r2SCAN+rVV10 gives a sheet of BiSbTe3 (C2/m) (2 layers) an electron affinity χ of 4.3 eV.
PBE+D3(BJ) gives a nanosheet of Ge₂P₆Si₃Sn an electron affinity χ of 4.1 eV.
HSE06@PBE predicts that a nanosheet of orthorhombic SSn (Pnma, orthorhombic) (layer count 2) has an electron affinity χ of 3.0 eV. In the lab, SSn (Pnma) shows an electron affinity of 3.65 eV (single crystal, 300 K, XPS and IPES).
HSE06 gives the (001) surface of rock-salt PbTe (Fm-3m) (19.3 Å film) an electron affinity χ of 3.5 eV. Experiment gives PbTe (Fm-3m) an electron affinity of 4.7 eV.
PBEsol predicts that a (110)-oriented surface of gallium arsenide GaAs (18.3 Å thick) has an electron affinity χ of 4.3 eV. Experiment gives the (110) surface of GaAs (F-43m) an electron affinity of 4.07 eV (single crystal, (110) face, photoelectric threshold minus gap).
PBE gives the (0001) surface of 4H-Ge (P63/mmc) (6.6 Å film, hydrogen-capped) an electron affinity χ of 3.9 eV.
PBEsol gives a (100)-oriented beta-Ga₂O₃ surface (C2/m, monoclinic) (11.9 Å thick) an electron affinity χ of 4.9 eV. Experiment gives it an electron affinity of 4 eV (single crystal, (100) face, photoemission spectroscopy).
LDA predicts that a nanosheet of monoclinic calcium magnesium iodide CaMg₂I₆ (C2/m, monoclinic) (layer count 2) has an electron affinity χ of 3.3 eV.
HSEsol predicts that a sheet of W2S3Se (Pmc21) (1 layer) (remark: doubtful) has an electron affinity χ of 3.8 eV.
PBE+D3 gives a sheet of InGaSSe (P3m1) (2 layers) (remark: doubtful) an electron affinity χ of 5.1 eV.
PBE+D3(BJ) gives a nanosheet of monoclinic In₄SSe₂Te (Cm, monoclinic) (layer count 2) (remark: doubtful) an electron affinity χ of 4.8 eV.
PBE+D3 gives a (112̄0)-oriented trigonal indium aluminum phosphide InAl₂P₃ surface (P3m1, trigonal) (4.0 Å thick) an electron affinity χ of 3.9 eV.
r2SCAN+D3(BJ) gives a nanosheet of Ga₂SSe (remark: doubtful) an electron affinity χ of 3.7 eV.
vdW-DF2 gives a sheet of 2H-WTe2 (P63/mmc) (1 layer) an electron affinity χ of 3.9 eV.
HSE06@PBE gives the (100) surface of SiGeO4 (Cmmm) (12.3 Å film) an electron affinity χ of 5.0 eV.
rev-vdW-DF2 gives a sheet of SnGeSe2 (Pmc21) (3 layers) (remark: doubtful) an electron affinity χ of 3.5 eV.
PBE gives a (001)-oriented monoclinic InS₂Se₂Ta surface (P2₁/c, monoclinic) (9.5 Å thick) an electron affinity χ of 4.6 eV.
HSE06 gives a nanosheet of rhombohedral Bi₂Se₃ (layer count 2) an electron affinity χ of 5.0 eV.
PBE gives the (010) surface of Zn5SSe3Te (Imm2) (4.0 Å film) an electron affinity χ of 2.8 eV.
HSE06@PBE predicts that the (11-20) surface of CdZnTe2 (R3m) (6.8 Å film) has an electron affinity χ of 3.5 eV.
SCAN predicts that a nanosheet of monoclinic GeSe₆Sn₂ (C2/m, monoclinic) (layer count 2) has an electron affinity χ of 5.6 eV.
PBEsol predicts that a (112̄0)-oriented trigonal AsIn₂Sb surface (P3m1, trigonal) (8.9 Å thick) has an electron affinity χ of 3.9 eV.
PBEsol predicts that a (112̄0)-oriented rhombohedral B₂NP surface (R3m, rhombohedral) (7.3 Å thick) has an electron affinity χ of 4.9 eV.
r2SCAN+rVV10 gives a sheet of W2Mo2Se6TeS (remark: doubtful) an electron affinity χ of 3.8 eV.
PBEsol predicts that a (111)-oriented cubic calcium osmium hydride Ca₂OsH₆ surface (Fm3̄m, cubic) (4.1 Å thick) has an electron affinity χ of 1.1 eV.
PBE+D3(BJ) gives a (001)-oriented rutile GeO₂ surface (8.7 Å thick) an electron affinity χ of 6.6 eV.
rSCAN predicts that a nanosheet of hexagonal indium gallium selenide InGaSe₂ (P6₃mc, hexagonal) (1-layer slab) (remark: doubtful) has an electron affinity χ of 4.2 eV.
r²SCAN predicts that a nanosheet of S₄Se₃TeZr₄ has an electron affinity χ of 5.3 eV.
PBE+D3(BJ) predicts that a nanosheet of beta-InSe (1-layer slab) has an electron affinity χ of 4.4 eV. Measurements on InSe (layered, R3m) find an electron affinity of 4.45 eV (few layers).
WC predicts that a (0001)-oriented rhombohedral indium copper oxide InCu₃O₂ surface (R3̄m, rhombohedral) (13.0 Å thick) has an electron affinity χ of 4.0 eV.
PBE predicts that the (11-20) surface of MgCdTe2 (R3m) (9.3 Å film) has an electron affinity χ of 3.7 eV.
r²SCAN gives a (110)-oriented tetragonal indium aluminum nitride InAlN₂ surface (I4̄2d, tetragonal) (10.0 Å thick) an electron affinity χ of 4.1 eV.